Computed values

formula & symmetry & system & method & remark & result & measured \\
\hline
Heusler Ni2MnSn & Fm-3m & - & PBEsol & - & density of electronic states g(E) within roughly 0.2 eV on either side of the Fermi level 0.648 states/eV per atom; avg. Fermi velocity v$_{F}$ 4.448 10⁵ m/s; spin polarization around the Fermi energy -28.41 %; highest spin moment of any atom 3.477 μB & - \\
Sc$_{3}$In$_{2}$Ga$_{3}$ & No. 187 & +2% strain along the [0001] axis, no transverse cell relaxation & LDA & - & density of electronic states g(E) within roughly 0.2 eV on either side of the Fermi level 0.860 states/eV per atom; total energy per atom referenced to zero strain 3.355 meV/atom; uniaxial stress (tension positive) 2.741 GPa & - \\
lead tetrafluoride (PbF$_{4}$) & No. 139 & lattice fixed to that of SnF$_{4}$ & HSEsol & - & theoretical minimum direct energy gap 3.753 eV & - \\
delta-molybdenum mononitride & No. 186 & biaxial ε$_{∥}$ = -1.5%, (0001) plane & PBE & - & mean atomic volume 9.9 Å3/atom & unstrained MoN (P63mc): volume = 10.01 Å³/atom (diffraction) \\
In$_{2}$GaAl$_{3}$P$_{6}$ & No. 8 & - & HSE06@PBE & - & theoretical band gap E$_{g}$ 2.12 eV & - \\
ordered In$_{0.2}$Ga$_{0.8}$Sb & No. 8 & - & r2SCAN & - & cell parameter a 14.58 Å; lattice parameter b 4.398 Å; unit cell dimension c 10.77 Å; volumetric mass density 5.536 g/cm³; mean NN distance 2.671 Å; conventional unit cell angle β 119.5 degrees & - \\
SrCaMn2O6 & P4/mmm & - & r2SCAN & not the ground state; doubtful & density of electronic states g(E) within roughly 0.2 eV on either side of the Fermi level 0.082 states/eV per atom; spin polarization around the Fermi energy -26.53 % & - \\
Re4S3Se2Te3 & P3m1 & - & PBEsol & doubtful: it includes the strain energy of another functional's geometry & formation energy per atom -0.05 eV per atom & - \\
BaNiGe & No. 62 & - & PBE & - & cell parameter a 5.990 Å; lattice parameter b 4.225 Å; unit cell dimension c 12.02 Å & a = 5.969, b = 4.195, c = 11.993 Å (orthorhombic anti-SnFCl type, 300 K, Pnma setting, X-ray diffraction, on the paper's own axes) \\
PbCd$_{3}$Se$_{4}$ & No. 8 & ε$_{biax}$ = +2.4% in the (100) plane, all other strains zero & PW91 & doubtful: the k-points may have missed a band edge, or a crossing of bands & electron band mass 0.29 m₀ & - \\
ordered GaP$_{0.5}$As$_{0.5}$ & No. 6 & - & GLLB-SC & doubtful & electron band mass 0.19 m₀ & - \\
ordered Hf$_{0.5}$Zr$_{0.5}$O$_{2}$ & No. 7 & biaxial ε$_{∥}$ = -2.4%, (001) plane & r2SCAN & doubtful & electron band mass 1.34 m₀ & - \\
Ti$_{3}$SnS$_{8}$ & - & two-dimensional (2D) nanosheet, lattice fixed to that of Zr$_{3}$SnS$_{8}$ & PBE & doubtful & work function φ 6.55 eV & - \\
AuYO$_{2}$ & No. 156 & - & PBEsol & - & mean atomic volume 15.9 Å3/atom & - \\
Zr$_{3}$Si$_{5}$C$_{8}$ & No. 156 & - & LDA & - & electron band mass 0.85 m₀ & - \\
Hf$_{4}$CNS$_{2}$ & No. 149 & - & vdW-DF & doubtful: it includes the strain energy of another functional's geometry & formation energy per atom -1.54 eV per atom & - \\
β-bismuth monoiodide & - & - & r2SCAN+D3(BJ) & - & electron band mass 0.20 m₀ & electron mass = 0.15 m_e (2.6e+18 carriers per cm³, in the basal plane, Shubnikov-de Haas cyclotron mass) \\
KScHf$_{2}$O$_{6}$ & No. 38 & - & r2SCAN & - & mean atomic volume 13.6 Å3/atom & - \\
platinum diarsenide (PtAs$_{2}$) & No. 164 & initial space group C2/m & rev-vdW-DF2 & - & formation energy per atom -0.15 eV per atom & PtAs2 (Pa-3): formation enthalpy = -175.7 kJ/mol, or -0.6071 eV/atom (powder, 298 K, torsion effusion decomposition pressures) \\
GaAl$_{2}$ & No. 139 & under uniaxial strain of -1.6% in the [100] direction & PBEsol & doubtful: the k-mesh, or the interpolation on it, may be too coarse & unit cell dimension c 11.73 Å; volumetric mass density 4.145 g/cm³; mean NN distance 2.827 Å; shortest Ga–neighbor distance in the first coordination shell 2.846 Å; largest Ga–ligand distance in the first coordination shell 2.935 Å; average lateral strain 0.488 % & - \\
ordered In$_{0.25}$Ga$_{0.75}$Te$_{0.25}$Se$_{0.75}$ & No. 156 & biaxial ε$_{∥}$ = -1.5%, (0001) plane & r2SCAN+rVV10 & without LO-TO splitting & highest optical phonon frequency at Γ 303 cm^-1 & - \\
ordered PbSe$_{0.5}$S$_{0.5}$ & No. 115 & lattice fixed to that of Hg$_{2}$SeS & r2SCAN & - & theoretical band gap E$_{g}$ 0.00 eV & unstrained PbSe0.5S0.5 (alloy, Fm-3m): band gap = 0.33 eV (300 K) \\
HfRuSi & No. 189 & - & PBEsol & - & mean atomic volume 15.3 Å3/atom & - \\
Li2SrTaNbSe7 & Cmmm & - & PBEsol & - & volumetric mass density 5.736 g/cm³; mean NN distance 2.596 Å; cell parameter a 7.239 Å; lattice parameter b 20.51 Å; unit cell dimension c 7.240 Å; average Se-site bond length (first coordination sphere) 2.554 Å & - \\
ordered Hf$_{0.25}$Zr$_{0.25}$Ti$_{0.5}$N & No. 47 & biaxial ε$_{∥}$ = +1.2%, (100) plane & PBEsol & - & theoretical band gap E$_{g}$ 0.00 eV & - \\
YGa$_{3}$InN$_{5}$ & No. 44 & - & r2SCAN & - & reciprocal of the direction-averaged inverse hole effective mass 0.541 m₀ & - \\
ZrRh & No. 221 & 4 GPa & PBE & - & density of electronic states g(E) within roughly 0.2 eV on either side of the Fermi level 0.945 states/eV per atom; avg. Fermi velocity v$_{F}$ 5.523 10⁵ m/s & - \\
La2CrO4 & I4/mmm & - & PBEsol & - & density of electronic states g(E) within roughly 0.2 eV on either side of the Fermi level 0.400 states/eV per atom; spin polarization around the Fermi energy -12.62 %; highest spin moment of any atom 2.115 μB & - \\
ordered W$_{0.5}$Mo$_{0.5}$Te$_{2}$ & No. 187 & - & HSE06@PBE & - & theoretical minimum direct energy gap 1.378 eV & - \\
zinc sulfide (ZnS) & No. 186 & P63mc configuration 1 prior to optimization & WC & - & formation energy per atom -0.91 eV per atom & ZnS (sphalerite, F-43m): formation enthalpy = -202.9 kJ/mol (298 K) \\
ordered In$_{0.25}$Ga$_{0.75}$P$_{0.75}$As$_{0.25}$ & No. 156 & - & PET-OMat-S (machine-learned potential) & - & formation energy per atom -0.32 eV per atom & - \\
B$_{4}$N$_{3}$P & No. 166 & [1$\bar{1}$00]–[11$\bar{2}$0] shear strain: +1.5% & LDA & - & electron band mass 0.67 m₀ & - \\